{"compound": "NaCO2", "space_group": "P21/c", "system": "+1% uniaxial strain along [010]", "expt.": "unstrained NaCO2 (P21/c): highest zone-centre phonon 1643 cm⁻¹ (Raman microprobe)", "method": "DFT-PBEsol", "remark": "without LO-TO splitting", "highest optical phonon frequency at Γ [cm-1]": 1642}
{"compound": "MgZr2O5", "space_group": "Cmcm", "method": "SevenNet-0 (machine-learned potential)", "remark": "without LO-TO splitting", "highest optical phonon frequency at Γ [cm-1]": 678}
{"compound": "full-Heusler SnCo2Ti", "method": "DFT (r2SCAN)", "remark": "without LO-TO splitting", "highest optical phonon frequency at Γ [cm-1]": 235}
{"compound": "MgTe (magnesium telluride)", "space_group": "F-43m", "expt.": "MgTe (phase not stated): zone-centre TO phonon 235 cm⁻¹ (300 K, Raman spectroscopy)", "method": "DFT-PBEsol", "remark": "without LO-TO splitting", "highest optical phonon frequency at Γ [cm-1]": 238}
{"compound": "BiRuTi2O6 (bismuth ruthenium titanium oxide)", "space_group": "R3", "method": "SevenNet-l3i5 (machine-learned potential)", "remark": "without LO-TO splitting", "highest optical phonon frequency at Γ [cm-1]": 561}
{"compound": "rock-salt TiC", "method": "DFT-PBE", "remark": "without LO-TO splitting", "highest optical phonon frequency at Γ [cm-1]": 516}
{"compound": "rock-salt AlSb", "expt.": "AlSb (F-43m): highest zone-centre phonon 319 cm⁻¹ (infrared reststrahlen reflectivity)", "method": "DFT-PBE", "remark": "without LO-TO splitting", "highest optical phonon frequency at Γ [cm-1]": 161}
{"compound": "ordered In0.5Ga0.5N", "space_group": "P3m1", "system": "biaxially strained by +2% in the (0001) plane", "method": "SevenNet-l3i5 (machine-learned potential)", "remark": "without LO-TO splitting", "highest optical phonon frequency at Γ [cm-1]": 599}
{"compound": "MgIr2O4 (magnesium iridium oxide)", "space_group": "Fd-3m", "system": "(001) plane strained biaxially by +3%, remaining dimensions unchanged", "method": "PET-OMAD-S (machine-learned potential)", "remark": "without LO-TO splitting", "highest optical phonon frequency at Γ [cm-1]": 543}
{"compound": "LuInGa2O6 (lutetium indium gallium oxide)", "space_group": "P-3m1", "system": "with the lattice vectors of ScInGa2O6", "method": "DFT-PBEsol", "remark": "without LO-TO splitting", "highest optical phonon frequency at Γ [cm-1]": 697}
{"compound": "B20 RuSi", "method": "SevenNet-l3i5 (machine-learned potential)", "remark": "without LO-TO splitting", "highest optical phonon frequency at Γ [cm-1]": 421}
{"compound": "ZnSiN2", "space_group": "P-6m2", "method": "PBE+D3(BJ)", "remark": "without LO-TO splitting", "highest optical phonon frequency at Γ [cm-1]": 720}